First-principles data

According to PET-OMAD-S (machine-learned potential), CaMg₂N₂ (calcium magnesium nitride) (space group P3̄m1) has a shear modulus (Hill average) of 77.75 GPa, a Young's modulus (Hill average) of 188.4 GPa, an elastic constant C11 of 225.5 GPa, an elastic constant C12 of 69.18 GPa, an elastic constant C13 of 58.19 GPa and an elastic constant C33 of 170.1 GPa. At the PET-OMat-S (machine-learned potential) level, GeSSe (space group Imma) shows a shear modulus (Hill average) of 23.49 GPa, a Young's modulus (Hill average) of 59.78 GPa, a Poisson's ratio (Hill average) of 0.273, a longitudinal speed of sound in a polycrystal of 4.010 km/s, a transverse speed of sound in a polycrystal of 2.242 km/s and an elastic Debye temperature of 266.2 K. At the PET-MAD-S 1.6 (machine-learned potential) level, Cu6InBi (space group Pmm2) shows a shear modulus (Hill average) of 31.64 GPa and a Young's modulus (Hill average) of 85.60 GPa. At the GFN1-xTB (tight binding) level, Ti₃VC₂N₂ (space group Cm) shows a shear modulus (Hill average) of 122.1 GPa and a Young's modulus (Hill average) of 314.7 GPa. According to SevenNet-0 (machine-learned potential), rock-salt ZrC (space group Fm-3m) has a shear modulus (Hill average) of 152.3 GPa, a Young's modulus (Hill average) of 377.8 GPa, an elastic constant C11 of 517.3 GPa, an elastic constant C12 of 105.4 GPa, an elastic constant C44 of 124.2 GPa and a Poisson's ratio (Hill average) of 0.240. Experimentally, ZrC (Fm-3m) has a shear modulus of 170 GPa (cubic, 293 K, polycrystal average from single-crystal data), a Young's modulus of 390 GPa (293 K), a C11 of 472 GPa (cubic, single crystal, 298 K), a C12 of 100 GPa (roughly, at room temperature, from phonon dispersion curves), a C44 of 159.3 GPa (rock salt, single crystal) and a Poisson's ratio of 0.196. According to PET-OMat-S (machine-learned potential), Ti₃Ir₃GeSi₂ (space group P6̄2m) has a shear modulus (Hill average) of 81.18 GPa, a Young's modulus (Hill average) of 214.5 GPa, an elastic constant C11 of 328.9 GPa, an elastic constant C12 of 152.3 GPa, an elastic constant C13 of 149.0 GPa and an elastic constant C33 of 254.5 GPa. At the MACE-MPA-0 (machine-learned potential) level, Ag5PS4 (space group Cmc21) shows a shear modulus (Hill average) of 6.41 GPa, a Young's modulus (Hill average) of 16.98 GPa, a Poisson's ratio (Hill average) of 0.325, a longitudinal speed of sound in a polycrystal of 2.195 km/s, a transverse speed of sound in a polycrystal of 1.119 km/s and an elastic Debye temperature of 131.9 K. According to CHGNet 0.3.0 (machine-learned potential), Cs2NaScF6 (space group Fm-3m) has a shear modulus (Hill average) of 12.24 GPa, a Young's modulus (Hill average) of 32.12 GPa, an elastic constant C11 of 38.43 GPa, an elastic constant C12 of 23.52 GPa, an elastic constant C44 of 17.07 GPa and a Poisson's ratio (Hill average) of 0.312. At the PET-OMat-S (machine-learned potential) level, Zn8S3Se3Te2 (space group P3m1) shows a shear modulus (Hill average) of 25.46 GPa, a Young's modulus (Hill average) of 66.14 GPa, an elastic constant C11 of 92.13 GPa, an elastic constant C12 of 40.64 GPa, an elastic constant C13 of 29.87 GPa and an elastic constant C33 of 107.9 GPa. According to SevenNet-0 (machine-learned potential), Ti₆C₅N (space group P3̄m1) has a shear modulus (Hill average) of 152.7 GPa, a Young's modulus (Hill average) of 386.6 GPa, an elastic constant C11 of 469.8 GPa, an elastic constant C12 of 169.8 GPa, an elastic constant C13 of 187.8 GPa and an elastic constant C33 of 446.0 GPa. At the SevenNet-0 (machine-learned potential) level, Cu (copper) (space group Fm3̄m) shows a shear modulus (Hill average) of 37.86 GPa, a Young's modulus (Hill average) of 104.4 GPa, an elastic constant C11 of 175.9 GPa, an elastic constant C12 of 126.7 GPa, an elastic constant C44 of 50.52 GPa and a Poisson's ratio (Hill average) of 0.378. Experiment gives it a shear modulus of 48.3 GPa (fcc), a Young's modulus of 129.8 GPa (298 K, OFHC grade), a C11 of 167 GPa (fcc, 300 K, electromagnetic acoustic resonance), a C12 of 122.1 GPa (fcc), a C44 of 75.7 GPa (fcc) and a Poisson's ratio of 0.34 (isotropic). According to PBEsol, GaAl₂B₃Sb₆ (space group P3m1) has a shear modulus (Hill average) of 36.20 GPa, a Young's modulus (Hill average) of 92.14 GPa, an elastic constant C11 of 108.5 GPa, an elastic constant C12 of 44.47 GPa, an elastic constant C13 of 34.54 GPa and an elastic constant C33 of 171.2 GPa. According to PET-MAD-S 1.6 (machine-learned potential), VWCN (space group Pmn2₁) has a shear modulus (Hill average) of 230.6 GPa and a Young's modulus (Hill average) of 554.7 GPa. According to PET-OMat-S (machine-learned potential), FeRu₃PtNi₃ (space group P4̄m2) has a shear modulus (Hill average) of 110.8 GPa, a Young's modulus (Hill average) of 283.4 GPa, an elastic constant C11 of 312.6 GPa, an elastic constant C12 of 171.7 GPa, an elastic constant C13 of 164.6 GPa and an elastic constant C33 of 300.1 GPa. According to PET-OMat-S (machine-learned potential), In₃Ga₂AlAs₆ (space group P3m1) has a shear modulus (Hill average) of 29.32 GPa, a Young's modulus (Hill average) of 74.12 GPa, an elastic constant C11 of 92.80 GPa, an elastic constant C12 of 36.22 GPa, an elastic constant C13 of 25.31 GPa and an elastic constant C33 of 111.9 GPa. At the PET-MAD-S 1.6 (machine-learned potential) level, In₂Ga₅As₇ (space group Cm) (Cm atomic arrangement with 48% mixed pairs) shows a shear modulus (Hill average) of 35.62 GPa and a Young's modulus (Hill average) of 89.13 GPa. At the PET-MAD-S 1.6+D3(BJ) (machine-learned potential) level, In2AlP2As (space group Cm) shows a shear modulus (Hill average) of 34.04 GPa, a Young's modulus (Hill average) of 87.48 GPa, a Poisson's ratio (Hill average) of 0.285, a Vickers hardness (empirical estimate) of 5.140 GPa, a longitudinal speed of sound in a polycrystal of 5.026 km/s and a transverse speed of sound in a polycrystal of 2.756 km/s. At the PET-OMat-S (machine-learned potential) level, CaZrCo₁₀ (space group P6/mmm) shows a shear modulus (Hill average) of 32.32 GPa, a Young's modulus (Hill average) of 89.88 GPa, an elastic constant C11 of 163.9 GPa, an elastic constant C12 of 137.0 GPa, an elastic constant C13 of 93.94 GPa and an elastic constant C33 of 257.2 GPa. According to PET-OMat-S (machine-learned potential), Ni₂AuIn₃ (space group Cmmm) has a shear modulus (Hill average) of 35.84 GPa, a Young's modulus (Hill average) of 95.55 GPa, a Poisson's ratio (Hill average) of 0.333, a longitudinal speed of sound in a polycrystal of 3.890 km/s, a transverse speed of sound in a polycrystal of 1.947 km/s and an elastic Debye temperature of 242.5 K. At the PET-OMat-S (machine-learned potential) level, Fe2ZrWO8 (space group Amm2) (remark: not the ground state) shows a shear modulus (Hill average) of 31.24 GPa, a Young's modulus (Hill average) of 79.68 GPa, a Poisson's ratio (Hill average) of 0.275, a longitudinal speed of sound in a polycrystal of 4.443 km/s, a transverse speed of sound in a polycrystal of 2.474 km/s and an elastic Debye temperature of 340.7 K. According to PET-OMat-S (machine-learned potential), KMgSb (space group P4/nmm) has a shear modulus (Hill average) of 13.97 GPa, a Young's modulus (Hill average) of 34.56 GPa, an elastic constant C11 of 50.83 GPa, an elastic constant C12 of 7.61 GPa, an elastic constant C13 of 12.57 GPa and an elastic constant C33 of 32.43 GPa. According to PET-OMAD-S (machine-learned potential), CuAl₃ (space group C2/m) has a shear modulus (Hill average) of 34.63 GPa, a Young's modulus (Hill average) of 92.22 GPa, a Poisson's ratio (Hill average) of 0.331, a longitudinal speed of sound in a polycrystal of 5.803 km/s, a transverse speed of sound in a polycrystal of 2.914 km/s and an elastic Debye temperature of 397.1 K. At the PET-OMat-S (machine-learned potential) level, L12 La3In (space group Pm-3m) shows a shear modulus (Hill average) of 15.76 GPa, a Young's modulus (Hill average) of 41.37 GPa, an elastic constant C11 of 47.93 GPa, an elastic constant C12 of 31.19 GPa, an elastic constant C44 of 24.04 GPa and a Poisson's ratio (Hill average) of 0.312. According to PET-OMat-S (machine-learned potential), Ta₂CuAl (space group Pmmm) has a shear modulus (Hill average) of 54.70 GPa, a Young's modulus (Hill average) of 147.6 GPa, a Poisson's ratio (Hill average) of 0.349, a longitudinal speed of sound in a polycrystal of 4.474 km/s, a transverse speed of sound in a polycrystal of 2.154 km/s and an elastic Debye temperature of 286.5 K. According to PBEsol, NaCrS₂ (sodium chromium disulfide) (space group P3̄m1) has a shear modulus (Hill average) of 38.46 GPa, a Young's modulus (Hill average) of 96.50 GPa, an elastic constant C11 of 133.0 GPa, an elastic constant C12 of 42.70 GPa, an elastic constant C13 of 33.01 GPa and an elastic constant C33 of 110.2 GPa. At the PET-OMAD-S (machine-learned potential) level, Al₂NP (space group P3m1) shows a shear modulus (Hill average) of 45.91 GPa, a Young's modulus (Hill average) of 121.1 GPa, an elastic constant C11 of 168.0 GPa, an elastic constant C12 of 76.11 GPa, an elastic constant C13 of 66.51 GPa and an elastic constant C33 of 264.6 GPa. At the GFN1-xTB (tight binding) level, B1 indium phosphide shows a shear modulus (Hill average) of 51.13 GPa, a Young's modulus (Hill average) of 130.9 GPa, an elastic constant C11 of 259.1 GPa, an elastic constant C12 of 19.69 GPa and an elastic constant C44 of 26.48 GPa. Experiment gives InP (F-43m) a shear modulus of 34 GPa and a Young's modulus of 89 GPa. According to PET-OMat-S (machine-learned potential), FeCo₆Pt (space group P4/mmm) has a shear modulus (Hill average) of 86.76 GPa, a Young's modulus (Hill average) of 215.8 GPa, an elastic constant C11 of 206.4 GPa, an elastic constant C12 of 108.6 GPa, an elastic constant C13 of 106.1 GPa and an elastic constant C33 of 206.8 GPa. According to SevenNet-0 (machine-learned potential), Ag₂In₃ (space group C2/m) has a shear modulus (Hill average) of 4.02 GPa, a Young's modulus (Hill average) of 11.76 GPa, a Poisson's ratio (Hill average) of 0.461, a longitudinal speed of sound in a polycrystal of 2.613 km/s, a transverse speed of sound in a polycrystal of 0.703 km/s and an elastic Debye temperature of 84.13 K. According to optB88-vdW, PbCdPF (space group P4/nmm) has a shear modulus (Hill average) of 19.68 GPa, a Young's modulus (Hill average) of 52.95 GPa, an elastic constant C11 of 109.5 GPa, an elastic constant C12 of 37.31 GPa and an elastic constant C13 of 40.82 GPa. According to rigid-ion Morse (force field), MnZnO2 (space group Pmc21) has a shear modulus (Hill average) of 25.80 GPa and a Young's modulus (Hill average) of 71.96 GPa. At the r2SCAN+D3(BJ) level, alpha-cesium chloride (space group Pm3̄m) shows a shear modulus (Hill average) of 12.52 GPa, a Young's modulus (Hill average) of 31.13 GPa, an elastic constant C11 of 39.41 GPa, an elastic constant C12 of 10.54 GPa and an elastic constant C44 of 11.39 GPa. In experiments on it, the shear modulus is 10 GPa (cubic, polycrystal, 293 K), the Young's modulus is 25 GPa (cubic, 293 K, polycrystal average from single-crystal data), the C11 is 36.44 GPa (single crystal, 298 K), the C12 is 9.2 GPa (cesium chloride) and the C44 is 8.04 GPa (CsCl type, single crystal, 298 K).